{"compound": "GaS", "space_group": "R-3m, No. 166", "system": "2D slab, layer number N = 1", "method": "PBE0@PBE", "ionization potential [eV]": 7.17, "experiment": "GaS (P63/mmc): ionisation energy = 6.5 eV (ultraviolet photoemission in ultrahigh vacuum)"}
{"compound": "4H-GaSe", "system": "2D slab, 3 monolayers", "method": "r2SCAN+D3(BJ)", "ionization potential [eV]": 5.56, "experiment": "GaSe (P-6m2): ionisation energy = 5.4 eV (ultraviolet photoemission in ultrahigh vacuum)"}
{"compound": "GeBiSbTe4", "space_group": "R3m", "system": "sheet, 1 layer", "method": "rev-vdW-DF2", "remark": "doubtful", "ionization potential [eV]": 5.39}
{"compound": "MgPbO2", "space_group": "P4/nmm", "system": "(100) surface, 6.0 Å film", "method": "LAK", "ionization potential [eV]": 4.79}
{"compound": "MgZn3O4", "space_group": "Amm2", "system": "(010) surface, 11.9 Å film", "method": "PBE", "ionization potential [eV]": 5.87}
{"compound": "(0001)-oriented hexagonal Rb3Sb surface", "system": "film thickness 22.3 Å", "method": "PW91", "ionization potential [eV]": 1.19, "experiment": "Rb3Sb (P63/mmc): ionisation energy = 2.2 eV (film, effective photoemission threshold of photocathode)"}
{"compound": "(10-10)-oriented Sc2GaN3 surface", "space_group": "P-3m1, No. 164", "system": "film thickness 8.2 Å", "method": "PBE", "ionization potential [eV]": 4.25}
{"compound": "rhombohedral WS2", "system": "2D slab, 5 monolayers", "method": "rev-vdW-DF2", "remark": "doubtful", "ionization potential [eV]": 5.12, "experiment": "WS2 (R3m): ionisation energy = 5.74 eV (film, 1 layer)"}